First-principles data

compound & symmetry & system & method & volume per atom [A^3/atom] & measured \\
\hline
LuTiGa & P4/nmm & - & PBEsol & 19.8 & - \\
Ag3 Al5 & P4mm & - & r²SCAN+SOC & 16.3 & - \\
rutile VO2 & P42/mnm & +2% uniaxial strain along [110] & r²SCAN & 9.9 & unstrained VO2 (P42/mnm): volume = 9.77 Å³/atom (diffraction) \\
Be1 Hg3 S4 & P$\bar{4}$3m & - & PBEsol & 21.9 & - \\
Pt1 W5 & Cmmm & - & PBEsol & 15.6 & - \\
Al2 C2 Hf3 V1 & P3m1 & - & HSE06 & 15.3 & - \\
Hf2MoPd & P4/mmm & - & LDA & 17.1 & - \\
Cu5 Ge1 & R32 & +0.8% (0001) biaxial strain & SevenNet-0 (machine-learned potential) & 12.5 & - \\
Fr1 I4 K3 & Cmmm & - & r²SCAN & 49.2 & - \\
perovskite YGaO3 & Pnma & - & r²SCAN & 11.0 & - \\
Al2 Ga1 In1 O6 & R$\bar{3}$ & uniaxial strain ∥ [0001]: +1% & PET-OMAD-S (machine-learned potential) & 10.7 & - \\
Be1 Te2 Zn1 & P$\bar{4}$m2 & - & PET-OMat-S+D3(BJ) (machine-learned potential) & 24.9 & - \\
As2Se3 & P-3m1 & - & MACE-MPA-0+D3(BJ) (machine-learned potential) & 23.1 & As2Se3 (P21/c): volume = 25.62 Å³/atom (diffraction) \\
Ta2Nb2Au & C2/m & - & vdW-DF3-opt2 & 17.8 & - \\
Ca1 P2 Zr1 & R$\bar{3}$m & - & LDA & 19.9 & - \\
Al3 As2 Ga1 Sb2 & Pmm2 & - & r²SCAN & 26.0 & - \\
Ba4 Bi1 O1 Sb1 & I4mm & - & PBEsol & 35.8 & - \\
Ag2 Ga1 In1 Se1 Te3 & P1 & - & PET-OMAD-S (machine-learned potential) & 30.0 & - \\
Hg1 S2 Zr1 & R$\bar{3}$m & - & PBEsol & 23.5 & - \\
Ag3 Sb1 & Pmmn & - & MS0 & 18.8 & volume = 19.03 Å³/atom (diffraction) \\
lutetium arsenate (LuAsO$_4$) & P4/nbm & - & PET-OMAD-S (machine-learned potential) & 11.4 & LuAsO4 (I41/amd): volume = 12.53 Å³/atom (diffraction) \\
BaTe & Pm-3m & -1% biaxial strain in the (001) plane & r²SCAN & 37.5 & unstrained BaTe (Fm-3m): volume = 42.62 Å³/atom (diffraction) \\
Ag2 In1 La1 Zn1 & Cmcm & - & r²SCAN & 22.8 & - \\
PdPt2In3 & P-3m1 & - & r²SCAN & 17.7 & - \\